Calculated properties

HSE06 predicts that BiSeO (space group I4/mmm) (-1% uniaxial strain along [001]) has a computed smallest direct gap of 1.325 eV.
GW (G₀W₀@r2SCAN) predicts that MgGaAlSeSTe2 (space group P1, no. 1) (+1% isotropic strain within the (010) plane) has a computed smallest direct gap of 3.291 eV.
r²SCAN gives SiC2N4 (space group Pn-3m, no. 224) (3 GPa) a mean atomic volume of 20 Å³/atom.
r2SCAN+D3(BJ) predicts that InSnSe3 (space group P-31m, no. 162) (remark: without LO-TO splitting) has a highest-frequency Γ mode without LO–TO splitting of 239 cm⁻¹.
HSE06 predicts that MgLa2Zn3Al4 (space group P-4m2, no. 115) has a lowest optical phonon frequency at Γ (imaginary shown as negative) of 77.27 cm⁻¹.
PBEsol gives Sc3GaN4 (space group Cmmm, no. 65) (-1.5% isotropic strain within the (010) plane) (remark: without LO-TO splitting) a highest-frequency Γ mode without LO–TO splitting of 687 cm⁻¹.
PET-MAD-S 1.6 (machine-learned potential) gives WSi (space group P4/nmm) a lowest optical phonon frequency at Γ (imaginary shown as negative) of 158.3 cm⁻¹.
Experimentally, MgZnO2 (alloy, P63mc) has a band gap of 4.5 eV (film). LDA gives MgZnO2 (space group P-6m2, no. 187) (4 GPa) a computed smallest direct gap of 2.067 eV.
M06-HF predicts that CdHgS2 (space group P-4m2) (at 4 GPa) has a computed band gap of 5.9 eV.
LAK gives ScAgPtZn (space group F-43m, no. 216) (with the lattice vectors of ScRhPtZn) a computed band gap of 0.0 eV.
LDA gives ScTiP2 (space group R-3m, no. 166) a mean atomic volume of 16 Å³/atom.
Measurements on CaSiF6 (tetragonal) find a formation enthalpy of -2824 kJ/mol, or -3.659 eV/atom (298.15 K). HSE06 predicts that CaSiF6 (space group R-3, no. 148) (remark: doubtful: it includes the strain energy of another functional's geometry) has an enthalpy of formation of -3.7 eV/atom.